Computed values

Calculations on HgGaAlSe4 (I-4) with GGA-PBEsol yield an ε$_s$ of 12.
With r2SCAN+D3(BJ)-ATM, we obtain for In$_3$IrAu$_2$ (P4/mmm) (cell parameters taken from Mg$_3$IrAu$_2$) a DOS within ~0.2 eV of E$_F$ of 0.372 states/eV per atom.
Calculations on lithium tetrachloroaluminate (I-4) with SG4 yield a formation energy per atom of -1.6 eV atom⁻¹.
Calculations on HfSnS$_2$Te$_2$ (P3m1) with HSE06+D3(BJ) (remark: without LO-TO splitting) yield a highest-frequency Γ mode without LO–TO splitting of 318 cm-1.
Calculations on ordered BaZn$_2$CdAl$_{0.5}$Ga$_{0.5}$ (Amm2) with GGA-PBEsol yield a formation energy per atom of -0.2 eV atom⁻¹.
Calculations on niobium disilicide (Cmcm) (under biaxial strain of +2.4% in the (001) plane) with HSE06 hybrid DFT (remark: without LO-TO splitting) yield a highest-frequency Γ mode without LO–TO splitting of 427 cm-1.
With MACE-MPA-0+D3(BJ) (machine-learned potential), we obtain for CsAuSe$_2$O$_8$ (P-1) a formation energy per atom of -0.9 eV atom⁻¹.
Calculations on Ga4AlBN6 (R3) with AM05 yield a harmonic mean of the directional hole effective masses of 0.694 m0.
Calculations on Sc$_2$O$_2$Te (P-3m1) with GGA-PBEsol yield a DOS within ~0.2 eV of E$_F$ of 0.130 states/eV per atom.
Calculations on MgYSiGe$_2$ (P3m1) with DFT-LDA yield a formation energy per atom of -0.3 eV atom⁻¹.
With PET-MAD-S 1.6 (machine-learned potential), we obtain for CuGeAsTe (R3m) a Voigt–Reuss–Hill shear modulus of 24.32 GPa, a Young's modulus (Voigt–Reuss–Hill average) of 64.18 GPa, a stiffness matrix element C11 of 91.34 GPa, a stiffness matrix element C12 of 47.70 GPa, a stiffness matrix element C13 of 36.18 GPa and a stiffness matrix element C33 of 111.3 GPa.
Calculations on dicobalt carbide (Pnnm) (+2.4% uniaxial strain parallel to [100]) with r2SCAN meta-GGA (remark: without LO-TO splitting) yield a highest-frequency Γ mode without LO–TO splitting of 687 cm-1.
Calculations on ordered BeMgS$_{0.5}$Te$_{1.5}$ (P-4m2) with GGA-PBEsol (remark: without LO-TO splitting) yield a highest-frequency Γ mode without LO–TO splitting of 479 cm-1.
With optB86b-vdW, we obtain for cobalt(II) telluride (P6$_3$/mmc) a calculated band gap E$_g$ of 0.0 eV.
Calculations on In$_6$P$_3$SbAs$_2$ (Cm) with GGA-PBEsol yield a Voigt–Reuss–Hill shear modulus of 26.93 GPa, a Young's modulus (Voigt–Reuss–Hill average) of 69.84 GPa, a Poisson's ratio (Voigt–Reuss–Hill average) of 0.297, an empirically estimated Vickers hardness of 4.067 GPa, a longitudinal sound speed in the polycrystalline material of 4.208 km/s and a shear sound speed (polycrystalline) of 2.263 km/s.
With HSE06+D3, we obtain for SO2 (P21) (at 6 GPa) (remark: without LO-TO splitting) a highest-frequency Γ mode without LO–TO splitting of 1330 cm-1. In experiments on SO2 (Aea2) at ambient pressure, the highest zone-centre phonon is 1322 cm⁻¹ (infrared absorption).
Calculations on Sr$_2$Au$_2$ZnSi$_5$ (Amm2) (-1% uniaxial strain parallel to [100]) with r2SCAN meta-GGA yield a longest Zn–X distance (X = first-shell neighbor) of 2.608 Å and an average strain perpendicular to the loading direction of 0.306 %.
Calculations on Hf$_2$SiO (P6$_3$/mmc) ((0001) plane strained biaxially by +1.5%, remaining dimensions unchanged) with HSE06 hybrid DFT yield a calculated band gap E$_g$ of 0.0 eV.
With r2SCAN meta-GGA, we obtain for BaCa3Si8 (R32) an atomic volume of 22 Å^3/atom.
Calculations on K$_2$PbSe$_2$ (P-3m1) with HSE06 hybrid DFT yield a calculated direct band gap of 2.450 eV.
With GGA-PBEsol, we obtain for ordered HgS$_{0.25}$Se$_{0.5}$Te$_{0.25}$ (I-42m) a stiffness matrix element C44 of 22.28 GPa, a Poisson's ratio (Voigt–Reuss–Hill average) of 0.370, a longitudinal sound speed in the polycrystalline material of 2.966 km/s, a shear sound speed (polycrystalline) of 1.347 km/s and a θ$_D$ from the mean sound velocity of 146.8 K.
Calculations on YScCu (I4mm) with LAK yield a DOS within ~0.2 eV of E$_F$ of 0.938 states/eV per atom and an avg. Fermi velocity v$_F$ of 2.520 10⁵ m/s.
With PET-OMAD-S (machine-learned potential), we obtain for Rb$_2$NaCaF$_6$ (Fm-3m) (pressurized to 9 GPa) a frequency of the lowest Γ-point optical mode (negative values denote imaginary frequencies) of -95.06 cm-1.
With DFT-LDA, we obtain for Y2BiSbS6 (Pm) (remark: doubtful: it includes the strain energy of another functional's geometry) a formation energy per atom of -1.3 eV atom⁻¹.
With vdW-DF3-opt2, we obtain for Ti6Mn3TlSn2 (Cmmm) a DOS within ~0.4 eV of E$_F$ of 0.824 states/eV per atom.
With GGA-PBEsol, we obtain for NaBTiO$_4$ (I-4) (remark: doubtful) a harmonic mean of the directional hole effective masses of 3.353 m0.
With HSE06 hybrid DFT, we obtain for ZnAgSb (P4/nmm) an atomic volume of 21 Å^3/atom.
With mBEEF, we obtain for La$_3$GaO (Pm-3m) a DOS within ~0.2 eV of E$_F$ of 0.615 states/eV per atom.
With LAK, we obtain for CaRu$_2$SiGe (I4mm) a DOS within ~0.2 eV of E$_F$ of 0.322 states/eV per atom.
Calculations on ordered Mg$_{0.8}$Cd$_{0.2}$O (I4/m) (cell parameters taken from Mg$_4$ZnO$_5$) with HSE06 hybrid DFT yield a calculated direct band gap of 5.632 eV.
Calculations on TiTaW$_6$ (Amm2) with AM05 yield a DOS within ~0.2 eV of E$_F$ of 0.572 states/eV per atom.
Calculations on Pd$_5$Au$_2$Cu (I4/mmm) with WC yield an atomic volume of 15 Å^3/atom.